Computed values

* cubic Pd [Fm-3m, no. 225]: SCAN mean atomic volume 14.8 Å^3/atom [experimental value: volume 14.71 Å³/atom (diffraction)]
* orthorhombic CuCoTa [Cmcm, no. 63]: PET-OMat-S (machine-learned potential) mean atomic volume 13.2 Å^3/atom
* tetragonal ZrPbO2Se [P4/mmm, no. 123], at a pressure of 5 GPa: GGA-PBE mean atomic volume 18.6 Å^3/atom
* monoclinic CoKCs2O3 [P21/c, no. 14]: PBE+U mean atomic volume 23.0 Å^3/atom
* trigonal YLaO3 [P3m1, no. 156]: SevenNet-l3i5 (machine-learned potential) mean atomic volume 15.3 Å^3/atom
* cubic AgI [Fm-3m, no. 225]: r²SCAN mean atomic volume 28.7 Å^3/atom [experimental value: AgI (P6mm): volume 34.45 Å³/atom (diffraction)]
* tetragonal Cu2SrGe2 [I4/mmm, no. 139]: GGA-PBE mean atomic volume 19.0 Å^3/atom
* trigonal ZnCdS2 [P3m1, no. 156]: DFT-LDA mean atomic volume 21.3 Å^3/atom
* trigonal PtSeTe [P3m1, no. 156], uniaxially strained by +2% along [1-100]: PBE+D3(BJ) mean atomic volume 21.9 Å^3/atom
* hcp Co [P63/mmc], -1% uniaxial strain along [0001]: GGA-PBEsol mean atomic volume 10.3 Å^3/atom [experimental value: unstrained Co (P63/mmc): volume 11.08 Å³/atom (diffraction)]
* rhombohedral Pb5S4Se [R-3m, no. 166], uniaxially strained by +0.8% along [1-100]: MACE-MPA-0 (machine-learned potential) mean atomic volume 27.9 Å^3/atom
* monoclinic AlIn7N8 [Pm, no. 6], (001)-plane biaxial strain: -1%: r²SCAN mean atomic volume 14.7 Å^3/atom
* chalcopyrite BeSiN2 [I-42d], at 2.5 GPa: GGA-PBE mean atomic volume 8.4 Å^3/atom [experimental value: BeSiN2 (Pna21) at ambient pressure: volume 8.36 Å³/atom (diffraction)]
* Cd2SeTe [R-3m]: SevenNet-l3i5 (machine-learned potential) mean atomic volume 26.2 Å^3/atom
* β-PdBi, uniaxially strained by +1% along [100]: SevenNet-0 (machine-learned potential) mean atomic volume 22.0 Å^3/atom [experimental value: unstrained PdBi (Cmc21): volume 20.90 Å³/atom (diffraction)]
* tetragonal Al2BiLaO6 [P42/mcm, no. 132]: DFT-LDA mean atomic volume 10.5 Å^3/atom
* cubic InBSF4 [F-43m, no. 216]: GGA-PBEsol mean atomic volume 12.4 Å^3/atom
* phase III KNO3: DFT-LDA (remark: doubtful: it relaxed to a cell whose proportions differ from the given one's by over 8%) mean atomic volume 13.2 Å^3/atom [experimental value: volume 15.53 Å³/atom (298 K, diffraction)]
* monoclinic Ta2CoO6 [C2/m, no. 12], (001)-plane biaxial strain: -2.4%: CHGNet 0.3.0 (machine-learned potential) mean atomic volume 12.3 Å^3/atom [experimental value: unstrained Ta2CoO6 (P42/mnm): volume 11.43 Å³/atom (diffraction)]
* Hg2ZnTe3 [Imm2], +1.5% biaxial strain in the (010) plane: Stillinger-Weber (force field) mean atomic volume 32.3 Å^3/atom
* monoclinic W2GeSi3 [Pm, no. 6], uniaxially strained by +3% along [001]: r²SCAN mean atomic volume 14.1 Å^3/atom
* rhombohedral In2O3: GGA-PBEsol mean atomic volume 12.8 Å^3/atom [experimental value: volume 12.61 Å³/atom (diffraction)]
* GaAlP2 [P3m1], P3m1 order with 25% unlike pairs: PET-OMat-S (machine-learned potential) mean atomic volume 20.9 Å^3/atom
* SrPbTi2O6 [I-42m], +4.5% biaxial strain in the (001) plane: PET-OMAD-S (machine-learned potential) mean atomic volume 12.6 Å^3/atom